First-principles data

## ordered GaP$_{0.25}$As$_{0.75}$ [Pm]
r²SCAN results
calculated band gap: 1.15 eV
experimental value: GaP0.25As0.75 (alloy, F-43m): band gap = 1.72 eV (film, photoluminescence)

## zirconium monotelluride [I4$_1$md]
PBEsol results
lowest optical phonon at the zone centre (negative if imaginary): 108.4 cm⁻¹

## Hf2 O1 Sn2 [P4/mmm]
PBEsol results
elastic constant C33: 337.4 GPa
elastic constant C44: 31.69 GPa
Poisson's ratio (Hill average): 0.348
longitudinal speed of sound in a polycrystal: 3.944 km/s
transverse speed of sound in a polycrystal: 1.905 km/s
elastic Debye temperature: 238.3 K

## Tl2PdF3Br [Amm2]
PBEsol results
mean electron mass: 0.83 m_e

## Ag3 As2 O8 Sc1 [C2/m], at 2 GPa
r²SCAN results
remark: doubtful: two programs disagree under PBEsol
calculated band gap: 1.43 eV

## Cd1 Pb1 Sn2 Te4 [P2/m]
PET-OMAD-S (machine-learned potential) results
remark: without LO-TO splitting
top optical phonon: 119 cm-1

## Ag1 Au1 Ba2 O4 [C2/m]
HSE06 results
volume: 17.8 Å³/atom

## K3VO4 [I-42m], +2% biaxial strain in the (001) plane
LDA results
energy relative to the unstrained cell: 1.573 meV/atom
mean in-plane stress, positive in tension: 0.630 GPa

## In1 Ni1 Pd1 Sc1 [F$\bar{4}$3m]
HSE06 results
remark: without LO-TO splitting
top optical phonon: 223 cm-1

## Al2 As5 Ga2 In1 [I$\bar{4}$m2], +1.5% uniaxial strain along [110]
HSE06 results
remark: without LO-TO splitting
top optical phonon: 382 cm-1

## Ba2Pd2Ag [C2/m]
AM05 results
density of states within about 0.4 eV of the Fermi level: 0.488 states/eV per atom

## Au2 La4 O1 [I4/mmm]
r²SCAN results
calculated band gap: 0.00 eV

## ordered Ga$_{0.5}$Al$_{0.5}$Sb [R3m]
WC results
volume: 28.8 Å³/atom

## Be1 Hg7 S1 Se7 [P3m1]
r²SCAN results
density: 7.525 g/cm³
mean distance to the nearest neighbour: 2.563 Å
lattice constant a: 4.243 Å
lattice constant c: 28.28 Å
mean distance from the Be site to its 4 nearest neighbours: 2.443 Å

## Ag1 As1 Cl6 K1 [C2]
PBEsol results
volume: 28.6 Å³/atom

## Al2 N7 Sc3 Y2 [R$\bar{3}$m]
HSE06 results
calculated band gap: 1.20 eV

## Ca1 Cu1 Sn1 [P4/nmm]
WC results
remark: doubtful: it includes the strain energy of another functional's geometry
energy of formation: -0.47 eV/atom

## Ba2Br5 [Ibam]
rev-vdW-DF2 results
density of states within about 0.4 eV of the Fermi level: 0.242 states/eV per atom

## Sn2PbGeSe2Te2 [Pm]
HSE06 results
calculated band gap: 0.60 eV

## AgNi [Pm-3m]
PBEsol results
volume: 13.5 Å³/atom

## In2 S1 Se2 [I4$_1$md]
r²SCAN results
calculated band gap: 1.86 eV

## Fe1 V3 [Pm$\bar{3}$n]
HSE06 results
density of states within about 0.2 eV of the Fermi level: 0.552 states/eV per atom

## Al2 B1 P3 [I$\bar{4}$m2]
PBEsol results
bulk modulus: 104 GPa

## Ag1 Ir1 Sn4 [P4/mmm]
PET-OMat-S (machine-learned potential) results
shear modulus (Hill average): 14.61 GPa
Young's modulus (Hill average): 40.68 GPa
elastic constant C11: 88.52 GPa
elastic constant C12: 70.50 GPa
elastic constant C13: 49.25 GPa
elastic constant C33: 68.77 GPa

## S2 Se2 Sn1 V1 [P$\bar{3}$m1]
HSE06+D3(BJ) results
volume: 20.7 Å³/atom

## InB3N3P [R3m]
LDA results
calculated band gap: 0.33 eV

## C6 Nb1 Ti5 [P$\bar{3}$m1]
HSEsol results
calculated band gap: 0.00 eV

## Fr1 Li3 S2 [P$\bar{3}$m1], +2% biaxial strain in the (10-10) plane
PBEsol results
remark: without LO-TO splitting
top optical phonon: 658 cm-1

## Cu3 Ni1 [Cmmm]
PBEsol results
density of states within about 0.2 eV of the Fermi level: 0.545 states/eV per atom
mean Fermi velocity: 4.573 10⁵ m/s
Drude plasma energy (mean over directions): 6.004 eV
resistivity times mean free path, ρλ (mean over directions): 7.929 10⁻¹⁶ Ω m²

## wurtzite aluminum monophosphide
r²SCAN results
energy of formation: -0.74 eV/atom
experimental value: AlP (F-43m): formation enthalpy = -39.8 kcal/mol (298 K)

## As1 Ba1 O6 Sb1 [P312]
PBEsol results
elastic constant C33: 127.5 GPa
elastic constant C44: 38.75 GPa
Poisson's ratio (Hill average): 0.301
longitudinal speed of sound in a polycrystal: 5.564 km/s
transverse speed of sound in a polycrystal: 2.969 km/s
elastic Debye temperature: 403.1 K

## Cs1 Se1 Te1 Y1 [R3m]
r²SCAN results
volume: 36.0 Å³/atom